At the HSE06 level, B2AsN (space group P-4m2) shows a calculated smallest direct gap of 0.960 eV, a shear modulus (Hill average) of 184.8 GPa, a Young's modulus (Hill average) of 435.5 GPa, an elastic constant C11 of 488.8 GPa, an elastic constant C12 of 66.85 GPa and an elastic constant C13 of 115.2 GPa.

At the evGW0@r²SCAN level, pyrite-type nickel fluoride (two-up, two-down spin sequence) shows a calculated smallest direct gap of 7.108 eV. Measurements on NiF2 (P42/mnm) find a band gap of 9.0 eV.

At the evGW0@r²SCAN level, VTlF$_8$ (space group Amm2) shows a calculated smallest direct gap of 5.652 eV and a median energy of the optical transitions of 10.07 eV.

According to HSE06+D3(BJ), C$_{10}$H$_8$Br$_2$Fe (space group P2$_1$) (external pressure of 4 GPa) has a calculated smallest direct gap of 4.969 eV.

At the HSE06 level, keatite (SiO2) (space group P43212) (+0.75% uniaxial strain along [001]) shows a calculated smallest direct gap of 7.490 eV. In experiments on unstrained SiO2 (P42/mnm), the optical gap is 8.75 eV (single crystal, 290 K, optical absorption threshold).

According to mBJ, InNaS$_2$ (space group R$\bar{3}$m) has a calculated smallest direct gap of 3.369 eV.

At the LDA level, zinc sulfide (ZnS) (space group P6$_3$mc) (under uniaxial strain of +1.5% in the [1$\bar{1}$00] direction) shows a calculated smallest direct gap of 2.046 eV. As measured, unstrained ZnS (sphalerite, F-43m) has a band gap of 3.6 eV.

At the DD-PBE0 level, C2H12B2N2 (space group P21/c) shows a calculated smallest direct gap of 9.632 eV.

At the optB88-vdW level, Sn$_3$Sb$_6$Te$_{11}$Se (space group Cm) shows a calculated smallest direct gap of 0.277 eV.

According to B3LYP, NiPtHf$_2$Si$_2$ (space group R3m) has a calculated smallest direct gap of 2.313 eV.

According to rVV10, Rb2K2ZnBi2 (space group R-3m) has a calculated smallest direct gap of 0.397 eV.

At the HLE17 level, Zn$_2$BeMgTe$_4$ (space group P3m1) shows a calculated smallest direct gap of 2.416 eV.